According to rev-vdW-DF2, Y2Ge2O5 (space group P-3m1) has a hole mass (harmonic mean over directions) of 1.614 m_e.

According to PBE, CoN (space group F-43m) (remark: without LO-TO splitting) has a top optical phonon of 609 cm-1.

At the PBEsol level, MoFe2Al (space group I4/mmm) (+1.5% biaxial strain in the (001) plane) shows a lattice constant a of 4.200 Å, a lattice constant c of 5.629 Å, a density of 7.847 g/cm³, a mean distance to the nearest neighbour of 2.528 Å, a shortest distance from Fe to its first shell of neighbours of 2.528 Å and a longest distance from Fe to its first shell of neighbours of 2.528 Å.

According to MACE-MPA-0 (machine-learned potential), CaNbAsO6 (space group P312) has a bulk modulus of 103 GPa.

In experiments on unstrained MnCr2O4 (Fd-3m), the band gap is 2.5 eV (single crystal, 10 K, optical conductivity onset from reflectivity). According to WC, MnCr₂O₄ (manganese chromite) (space group I4₁md) (biaxially strained by -1.5% in the (100) plane) has a calculated smallest direct gap of 1.234 eV.

According to EAM (force field), ordered W₀.₅Mo₀.₅ (space group Cmme) (biaxially strained by +2% in the (100) plane) has a volume of 16.2 Å³/atom.

According to PBEsol, AgIn (space group C2/m) has a density of states within about 0.2 eV of the Fermi level of 0.319 states/eV per atom and a mean Fermi velocity of 11.76 10⁵ m/s.

According to LDA, CaI₆Pb₂ (space group P3m1) (+1.5% (0001) biaxial strain, out-of-plane dimension fixed) has a hole mass (harmonic mean over directions) of 0.796 m_e, an energy relative to the unstrained cell of 2.024 meV/atom and a mean in-plane stress, positive in tension of 0.562 GPa.

According to rSCAN, TiSi (titanium monosilicide) (space group Cmmm) has a density of states within about 0.2 eV of the Fermi level of 0.496 states/eV per atom.

At the PBE level, an isolated sheet of HfSe₂Te₂Ti (under an in-plane biaxial strain of +2%) (remark: doubtful) shows a density of states within about 0.2 eV of the Fermi level of 0.258 states/eV per atom.

At the r2SCAN+rVV10 level, O₄Pb₃Zn (space group I4mm) shows a lowest optical phonon at the zone centre (negative if imaginary) of 66.56 cm⁻¹.

Experimentally, TiS (P63/mmc) has a volume of 15.18 Å³/atom (diffraction). According to PBEsol, TiS (titanium monosulfide) (space group P6₃/mmc) has a volume of 14.3 Å³/atom.